Simulation summary

InGa2PAs2 (P3m1), Cd_Ga (next to 1 As and 3 P), 1 in 8 by GGA-PBE -> unit cell dimension a 4.114 Å, c lattice constant 10.21 Å, average distance from the dopant site to its 4 nearest neighbors 2.581 Å, lattice volume change on a per-atom basis 1.053 %
lead sulfite (P21/m), (010) slab, 5.4 Å film by SevenNet-0 (machine-learned potential) -> surface energy γ 0.24 J/m2
scandium oxide (C2/m), (100) slab, 22.5 Å film by HSE -> calculated energy band gap 5.49 eV; vs experiment: bulk Sc2O3 (Ia-3): band gap = 6.3 eV
sodium iron arsenide (P4/nmm), Cu_Fe, 25% Cu by SCAN (remark: doubtful: the cells may be in different spin or electronic states, so their differences needn't come from the stated change) -> density of states within about 0.4 eV of the Fermi energy 0.335 states/eV per atom, spin polarization ratio near the Fermi energy 7.06 %, total magnetization of the cell 9.027 μB, highest spin magnetic moment among all atomic sites 2.885 μB
In4Sb3As (P-43m), neutral V_As, 32-atom cell, from the pure elements by DFT-LDA (remark: doubtful: it includes the strain energy of another functional's geometry) -> formation energy E_f 2.82 eV
CaHfNP (R3m), (11-20) slab, 7.0 Å film by GGA-PBE -> ionization potential 3.83 eV
silver diphosphide (P21/c), (001) slab, 14.2 Å film by HSE06@PBE (remark: doubtful: the step to a band edge, which was taken from another method's bands, may not hold here) -> calculated lowest direct band-gap energy E_dir 0.719 eV
Pb2TeS (R-3m), (11-20) slab, 6.5 Å film by DFT-LDA -> calculated energy band gap 0.00 eV
Cd3SSeTe (Imm2), (010) slab, 11.1 Å film by Stillinger-Weber (force field) -> surface energy γ 0.72 J/m2
AlInGa2As4 (P-42m) by r²SCAN -> volume per atom 24.1 Å³ per atom
double perovskite Cs2AgInF6, (110) slab, 9.6 Å film by GGA-PBEsol -> mean nearest-neighbour distance 2.290 Å, slab thickness d between the centres of the outermost atoms 8.918 Å, smallest interatomic separation 2.013 Å
BiBr3, sheet by GGA-PBE -> electron affinity 4.31 eV